DFT results

Formula	Space group	Case	Method	Result	lab value
ordered Ge₀.₇₅Si₀.₂₅	R3m, no. 160	-	PET-MAD-S 1.6 (machine-learned potential)	V/N 22 Å3/atom	-
thallium technetium oxide (TlTcO₄)	I4₁/a, no. 88	-	DFT-LDA	enthalpy of formation -1.7 eV/atom	-
Hf₃S₄Se₂	-	sheet, uniaxial strain ε_yy = -0.5%, y in-plane and ⊥ shortest lattice vector	DFT (PBE)	ionization potential (IP) 6.0 eV	-
4H-Ge	-	(101̄0) biaxial strain, ε = +0.75%	DFT (PBEsol)	lattice parameter c 13.26 Å; calculated density 5.187 g/cm³; average nearest-neighbor distance 2.464 Å; shortest Ge–X distance (X in the first shell) 2.464 Å; longest Ge bond length in the first coordination shell 2.492 Å; ε_zz (z normal to the (101̄0) plane) -0.384 %	unstrained Ge (4-layer polytype, P63/mmc): a = 3.99, c = 13.107 Å (powder X-ray diffraction refinement); unstrained Ge (diamond type, Fd-3m): density 5.35 g/cm³